Computed values

rock-salt barium monosulfide in Fm3̄m, cubic | PBEsol (remark: without LO-TO splitting) | maximum zone-center phonon frequency (no LO-TO splitting) 147 cm-1; vs observed: highest zone-centre phonon 150 cm⁻¹ (infrared reflection TO mode)
rock-salt calcium monosulfide in Fm3̄m, cubic | PBE (remark: without LO-TO splitting) | maximum zone-center phonon frequency (no LO-TO splitting) 215 cm-1; vs observed: highest zone-centre phonon 232 cm⁻¹ (infrared spectroscopy)
TiTaAl₂ in Pmmm, orthorhombic | PET-OMat-S (machine-learned potential) (remark: without LO-TO splitting) | maximum zone-center phonon frequency (no LO-TO splitting) 310 cm-1
wurtzite carborundum, (101̄0) biaxial strain, ε = -1.5% | GFN1-xTB (tight binding) (remark: without LO-TO splitting) | maximum zone-center phonon frequency (no LO-TO splitting) 748 cm-1; vs observed: unstrained SiC (3-layer polytype, F-43m): highest zone-centre phonon 795 cm⁻¹ (Raman)
hcp Y in P63/mmc | r2SCAN (remark: without LO-TO splitting) | maximum zone-center phonon frequency (no LO-TO splitting) 158 cm-1
germanium carbide in R3̄m, rhombohedral | PBEsol (remark: without LO-TO splitting) | maximum zone-center phonon frequency (no LO-TO splitting) 960 cm-1
Cu₃SbTe₄ in P4̄3m, cubic | PET-OMAD-S (machine-learned potential) (remark: without LO-TO splitting) | maximum zone-center phonon frequency (no LO-TO splitting) 166 cm-1
strontium monosulfide in Fm3̄m, cubic, keeping the CaS lattice | PBE (remark: without LO-TO splitting) | maximum zone-center phonon frequency (no LO-TO splitting) 245 cm-1; vs observed: unstrained SrS (NaCl type, Fm-3m): zone-centre TO phonon 194 cm⁻¹
Ta₃Ru₂Al in P4/mmm, tetragonal | PBEsol (remark: without LO-TO splitting) | maximum zone-center phonon frequency (no LO-TO splitting) 290 cm-1
hcp rhenium in P6₃/mmc, hexagonal | PBEsol (remark: without LO-TO splitting) | maximum zone-center phonon frequency (no LO-TO splitting) 117 cm-1
Al₄SbAs₃ in I4̄2m, tetragonal | PBE (remark: without LO-TO splitting) | maximum zone-center phonon frequency (no LO-TO splitting) 365 cm-1
Nowotny–Juza lithium zinc phosphide | PBEsol (remark: without LO-TO splitting) | maximum zone-center phonon frequency (no LO-TO splitting) 379 cm-1; vs observed: highest zone-centre phonon 363 cm⁻¹ (Raman scattering)
TiCuAl₂ in R3m, rhombohedral | EAM (force field) (remark: without LO-TO splitting) | maximum zone-center phonon frequency (no LO-TO splitting) 292 cm-1
calcium subnitride in R3̄m, rhombohedral, (0001) biaxial strain, ε = -0.75% | revPBE (remark: without LO-TO splitting) | maximum zone-center phonon frequency (no LO-TO splitting) 403 cm-1
TaW₂ in I4/mmm, tetragonal, keeping the TaNi₂ lattice | EAM (force field) (remark: doubtful: it relaxed to a cell whose proportions differ from the given one's by over 8%; without LO-TO splitting) | maximum zone-center phonon frequency (no LO-TO splitting) 254 cm-1
rock-salt scandium monoarsenide in Fm3̄m, cubic | PET-OMAD-S (machine-learned potential) (remark: without LO-TO splitting) | maximum zone-center phonon frequency (no LO-TO splitting) 235 cm-1
cubic BAs in F-43m, -3% biaxial strain in the (001) plane | PBEsol (remark: without LO-TO splitting) | maximum zone-center phonon frequency (no LO-TO splitting) 723 cm-1; vs observed: unstrained BAs (zinc blende, F-43m): highest zone-centre phonon 698 cm⁻¹ (single crystal, 294 K, Raman spectroscopy)
B₃N₂As in I4̄m2, tetragonal, under uniaxial strain of -3% in the [100] direction | PBEsol (remark: without LO-TO splitting) | maximum zone-center phonon frequency (no LO-TO splitting) 986 cm-1
HfRuTi₂N₄ in P4mm, tetragonal | SevenNet-0 (machine-learned potential) (remark: doubtful: it relaxed to a cell whose proportions differ from the given one's by over 8%; without LO-TO splitting) | maximum zone-center phonon frequency (no LO-TO splitting) 711 cm-1
TiTaN₂ in P6̄m2, hexagonal | PBEsol (remark: without LO-TO splitting) | maximum zone-center phonon frequency (no LO-TO splitting) 695 cm-1
cubic perovskite potassium zinc trifluoride, 3 GPa | PBEsol (remark: without LO-TO splitting) | maximum zone-center phonon frequency (no LO-TO splitting) 460 cm-1; vs observed: KZnF3 (Pm-3m): highest zone-centre phonon 408 cm⁻¹ (at room temperature, by infrared reflectivity, on a single crystal)
cubic rhenium(VI) oxide in Pm3̄m, cubic, 20 GPa | SevenNet-0 (machine-learned potential) (remark: without LO-TO splitting) | maximum zone-center phonon frequency (no LO-TO splitting) 741 cm-1
AlB2-type hafnium diboride | PBEsol (remark: without LO-TO splitting) | maximum zone-center phonon frequency (no LO-TO splitting) 825 cm-1
In₂AlPSb₂ in I4̄m2, tetragonal | PET-OMAD-S (machine-learned potential) (remark: without LO-TO splitting) | maximum zone-center phonon frequency (no LO-TO splitting) 321 cm-1